{"compound": "Ge7P16Se7", "space_group": "Pm", "method": "HSE06 hybrid DFT", "calculated E_g^dir [eV]": 0.84}
{"compound": "In4Te2S", "space_group": "Pnnm, No. 58", "method": "HSE06 hybrid DFT", "calculated E_g^dir [eV]": 0.33}
{"compound": "(NO)F·4HF", "space_group": "Cc, No. 9", "method": "HSE06 hybrid DFT", "calculated E_g^dir [eV]": 5.76}
{"compound": "Sc3IrSe3", "space_group": "Pm-3m", "method": "HSE06 hybrid DFT", "calculated E_g^dir [eV]": 0.18}
{"compound": "BiInSi2Te6", "space_group": "R3, No. 146", "method": "HSE06 hybrid DFT", "calculated E_g^dir [eV]": 1.52}
{"compound": "zinc-blende AlP", "space_group": "F-43m", "method": "HSE06 hybrid DFT", "calculated E_g^dir [eV]": 4.16, "theoretical density [g/cm^3]": 2.34, "decomposition energy (negative if stable) [meV per atom]": -567, "lab value": "smallest direct gap = 3.62 eV (experimental value from Madelung's handbook), density = 2.38 g/cm³ (298 K)"}
{"compound": "yttrium tungstate (Y2W3O12)", "space_group": "Pba2, No. 32", "method": "r2SCAN0", "calculated E_g^dir [eV]": 6.97, "theoretical density [g/cm^3]": 5.42, "decomposition energy (negative if stable) [meV per atom]": 20, "lab value": "Y2W3O12 (Pbcn): density = 4.4 g/cm³"}
{"compound": "NbSbO4", "space_group": "Pna21", "method": "HSE06 hybrid DFT", "calculated E_g^dir [eV]": 3.73, "lab value": "band gap = 3.12 eV (powder)"}
{"compound": "ordered BeTe0.5Se0.5", "space_group": "Pna21, No. 33", "method": "HSE06 hybrid DFT", "calculated E_g^dir [eV]": 3.44, "theoretical density [g/cm^3]": 4.76, "decomposition energy (negative if stable) [meV per atom]": 30}
{"compound": "praseodymium oxytelluride (Pr2O2Te)", "space_group": "I4/mmm, No. 139", "method": "HSE06 hybrid DFT", "remark": "4f levels left out", "calculated E_g^dir [eV]": 2.99}
{"compound": "SrGe2O5", "space_group": "Pbam, No. 55", "method": "HSE06 hybrid DFT", "calculated E_g^dir [eV]": 4.24}
{"compound": "Al3SiCN3", "space_group": "P3m1, No. 156", "method": "HSE06 hybrid DFT", "calculated E_g^dir [eV]": 5.01}
{"compound": "ZnTe", "space_group": "F-43m", "method": "r2SCAN+rVV10", "calculated E_g^dir [eV]": 1.84, "lab value": "band gap = 2.26 eV (298 K)"}
{"compound": "AgScS2", "space_group": "R-3m", "method": "HSE06 hybrid DFT", "calculated E_g^dir [eV]": 2.99, "theoretical density [g/cm^3]": 4.60, "decomposition energy (negative if stable) [meV per atom]": 39}
{"compound": "SrIr2O6", "space_group": "P-31m", "method": "HSE06 hybrid DFT", "calculated E_g^dir [eV]": 1.37}
{"compound": "BaGeP2", "space_group": "I-42d, No. 122", "method": "HSE06+D3", "calculated E_g^dir [eV]": 1.14, "calculated band gap in the presence of spin-orbit coupling [eV]": 1.07, "theoretical density [g/cm^3]": 4.63, "decomposition energy (negative if stable) [meV per atom]": 60}